formula  symmetry  case  functional  result  expt.
BeN4Si2Zn  I-4  -  optB86b-vdW  net moment 0.00 μB/atom  -
AlPSeZn  R3m  -  HSE06+D3  calculated least direct gap 3.26 eV; calculated band gap with spin-orbit coupling 2.77 eV; density 4.03 g/cm³; energy above competing phases 16 meV/atom  -
La2O7Zr2 pyrochlore(211) surface  -  -  r2SCAN+rVV10  surface energy 1.93 J/m2  -
C32Hf16OTi16  Cm  spin-restricted  DFT-r2SCAN  calculated band gap 0.00 eV  -
ScAgGa  P-6m2  -  DFT-r2SCAN  elongation of the equilibrium shape 1; flatness of the equilibrium shape 1.331; share of the equilibrium shape on its main form of face 56 %; mean surface energy of the equilibrium shape 1.28 J/m²; formation energy of a 5 nm particle -0.280 eV per atom; sphericity of the equilibrium shape 0.94  -
GeSbSeTe2  Cmc2_1  neutral Ge vacancy defect, Ge-rich regime  r2SCAN+rVV10  defect formation energy 0.97 eV  -
InGeSe3  R-3  -  DFT-HSE06  calculated least direct gap 1.70 eV; calculated band gap with spin-orbit coupling 1.26 eV  -
K2SnS2  P21/c  -  r2SCAN+rVV10  volume 30.6 Å³/atom  -
Mn31N32Tc  I4/mmm  -  DFT-r2SCAN  density 6.32 g/cm³; cohesive energy 4.62 eV/atom; states at Fermi level 0.304 per eV per atom  -
AlAsIn2Se3  Cm  -  r2SCAN+rVV10  energy of formation -0.67 eV/atom  -
Co7Ga3  C2/m  interstitial H  DFT-r2SCAN  binding energy of one added H atom -0.51 eV; volume that one added H atom takes up 2.1 Å³; change of the cell's net moment with one H atom added -0.72 μB; net moment lost on adding one H atom 0.72 μB  -
Gd2MoO6  C2/c  (42-1) surface  r2SCAN+U  adsorption energy of H2O on a metal or metalloid ion -1.41 eV; adsorption energy of CO on a metal or metalloid ion -0.47 eV; adsorption energy of CO on a metal or metalloid ion less that of H2O 0.94 eV  -
Ag8CaGa8S32Zn15  I-4  -  r2SCANh  volume 20.8 Å³/atom  -
Sr2CdWO6  P21/c  -  r2SCAN+U  density 6.89 g/cm³; energy above competing phases -15 meV/atom  -
BeSe4Zn3(102) surface  I-42m  -  DFT-r2SCAN  ionization energy 6.04 eV  -
rock salt GaN  -  -  DFT-r2SCAN  energy of formation -0.18 eV/atom  GaN (P63mc): formation enthalpy -130 kJ/mol, or -0.67 eV per atom (a quantity whose measured values have been debated)